First-principles data

With r²SCAN, we obtain for hexagonal SnFe3 (+0.5% uniaxial strain along [1-100]) a magnetic moment of 2.0 μB/atom. Measurements on unstrained SnFe3 (P63/mmc) find a saturation moment per atom of 1.7 μB (single crystal, 2 K, SQUID magnetometry).